r²SCAN gives CaNiGe2 (Cmcm) a clean-limit London penetration depth (r2SCAN, with any spin-orbit correction) of 48 nm, a ξ_0 (clean limit, r2SCAN + any SOC correction) of 1356 nm, a r2SCAN λ⟨ω²⟩ with spin-orbit correction where applied of 128 meV² and an ω_log (r2SCAN, with any SOC correction) of 14.1 meV.

r²SCAN gives beta-BiFeO3 (Pnma) a bulk modulus B of 181 GPa. When BiFeO3 (R3c) is measured, the bulk modulus is 100 GPa (powder, synchrotron XRD in a diamond anvil cell at room temperature).

r²SCAN gives titanium dioxide-II a lattice thermal conductivity along the most conductive direction at 300 K (BTE, r2SCAN) of 9.09 W m⁻¹ K⁻¹.

HSE06 gives orthorhombic potassium perchlorate a calculated E_g of 8.01 eV. As measured, it has a band gap of 6.0 eV (approximate value).

HSE06 predicts that orthorhombic BaBiO(BO3) (Pnma) has a calculated E_g^dir of 5.11 eV.

Boltzmann equation in r²SCAN, with Li's mass set to 39.1 gives ilmenite-type LiAsO3 (R-3) (temperature: 300, mass of: Li, mass: 39.1) a relative coherence contribution to the lattice thermal conductivity at 300 K (BTE, r2SCAN, one element's mass changed) of 3.16 %, a Γ_4ph/Γ_total of heat-carrying phonons at 300 K (r2SCAN, BTE, mass of one element changed) of 15.2 %, a phonon mean free path at 50% cumulative lattice thermal conductivity at 300 K (BTE, r2SCAN, one element's mass changed) of 42.7 nm, an a-axis lattice thermal conductivity κ_lat at 300 K with mass substitution on one element (r2SCAN, phonon BTE) of 14.60 W m⁻¹ K⁻¹, a κ_L along b at 300 K (r2SCAN, phonon BTE, modified mass for one element) of 14.60 W m⁻¹ K⁻¹ and a c-axis lattice thermal conductivity at 300 K from the Boltzmann transport equation in r2SCAN with the atomic mass of one element altered of 3.94 W m⁻¹ K⁻¹.

HSE06 gives tetragonal NdBi2O4Cl (P4/mmm) a maximum directional lattice thermal conductivity κ_lat at T = 300 K (BTE with HSE06 force constants) of 6.54 W m⁻¹ K⁻¹.

r²SCAN predicts that rhombohedral ErNi3Al9 (R32) has a second-largest principal plasma energy ħω_p as a fraction of the largest of 1, a solar-weighted absorptance of a planar surface of 48 %, a light transmittance τ_v of a layer of thickness 10 nm under daylight illumination of 18 %, a plasmonic quality factor −ε_1/ε_2 at 633 nm of 0.00, a 633 nm reflectivity of 49 % and a polarization contrast in reflectance at 633 nm of 5 points.